DFT results

Compound, Symmetry, System, experiment, Theory, Remark, Calculated electronic band gap [eV]
triclinic C₄H₄Cl₂, "P1̄, no. 2", at 3 GPa, -, HSE06+D3, -, 3.26
orthorhombic YIn₂Ga₂N₅ (yttrium indium gallium nitride), "Immm, no. 71", -, -, PBEsol, -, 0.66
β-Ge3N4, P63/m, +1% biaxial strain in the (11-20) plane, -, TASK, -, 3.41
hexagonal AuCoO₂ (gold cobalt oxide), "P6₃/mmc, no. 194", "-2.25% [0001] uniaxial strain, lateral dimensions fixed", -, BLYP, -, 0.23
monoclinic Cd₂Zn₂Se₃Te, "C2, no. 5", +0.5% (001) biaxial strain, -, GW (G₀W₀@r2SCAN), -, 1.68
monoclinic MgCd₂Te₃ (magnesium cadmium telluride), "Cm, no. 8", in the unit cell of MgZn₂Te₃, -, LMBJ, -, 2.71
tetragonal BaAuSn₃ intermetallic, "I4mm, no. 107", -2% (001) biaxial strain, -, PBEsol, -, 0.00
rhombohedral COSe, "R3m, no. 160", -, -, HSE06+D3, -, 5.30
orthorhombic LaYAl₂O₆ (lanthanum yttrium aluminum oxide), "Imm2, no. 44", at 3 GPa, -, LAK, -, 4.75
tetragonal Co₃GeO₄, "I4̄2m, no. 121", -, -, PBEsol, -, 0.00
cubic NaAg₃HfTe₄ (sodium silver hafnium telluride), "P4̄3m, no. 215", -, -, PBEsol0, -, 2.98
RbKH2S2O6, P1, +1.5% uniaxial strain along [001], -, PBEsol+D3, -, 4.83
tetragonal BaZnSb₂ (barium zinc antimonide), "P4/nmm, no. 129", +2.4% (001) biaxial strain, -, r2SCAN, -, 0.00
tetragonal FeNi₂Ga intermetallic, "P4/mmm, no. 123", -, -, HSEsol, -, 0.00
orthorhombic YScGaN₃ (yttrium scandium gallium nitride), "Imm2, no. 44", -, -, PBEsol, -, 0.88
monoclinic AgAuGa₂O₄ (silver gold gallium oxide), "C2, no. 5", -, -, MGGAC, -, 0.92
tetragonal Y₂Pd₅Si₂ (yttrium palladium silicide), "P4/mmm, no. 123", -, -, HSE06, -, 0.00
rhombohedral MnCo intermetallic, "R3̄m, no. 166", -, -, GW (G₀W₀@PBEsol), not the ground state; doubtful, 0.00
C2H4N2Se2, P21/c, -, -, HSE06+D3(BJ), -, 2.55
cubic EuPd₅ intermetallic, "F4̄3m, no. 216", -, -, HSE06, -, 0.00
hexagonal AuBiO₂ (gold bismuth oxide), "P6₃/mmc, no. 194", -, -, r2SCAN, -, 0.71
orthorhombic lead metaantimonate, "Pmma, no. 51", -, "PbSb2O6 (P-31m): optical gap = 3.54 eV (taking the edge as indirect, at an unstated temperature, by diffuse reflectance, on a powder)", M08-SO, -, 6.43
monoclinic PbMgSn₂SeS₃, "Cm, no. 8", -, -, HSE06, -, 0.78
beta-In2Se3, R-3m, -, band gap = 1.31 eV (β), HSE06+D3(BJ), -, 0.62